Formula, Space group, Functional, Remark, V/N [Å3/atom], measured
As1 Bi1 Sb2 Sn2 Zn2, "C2, no. 5", HISS, -, 30.1, -
F4 Se1, "P2_1, no. 4", r²SCAN+D3(BJ), doubtful: it relaxed to a cell whose proportions differ from the given one's by over 8%, 16.2, -
Al1 As3 Ga4 N2, "C2, no. 5", DFT (PBEsol), -, 17.1, -
Al1 Lu1 O8 Ta2, "Imm2, no. 44", PET-OMat-S (machine-learned potential), -, 11.8, -
Ge2 Mo1, "P6_222, no. 180", r²SCAN+SOC, -, 15.0, Ge2 Mo1 (Pnma): volume 15.65 Å³/atom (diffraction)
Pt1 Si2 Ti2, "Immm, no. 71", PET-OMat-S (machine-learned potential), -, 15.1, -
MgCdGa4O8, F-43m, r2SCAN meta-GGA, -, 10.9, -
Mo1 Ni1 Ti2, "P4/mmm, no. 123", rVV10, -, 15.0, -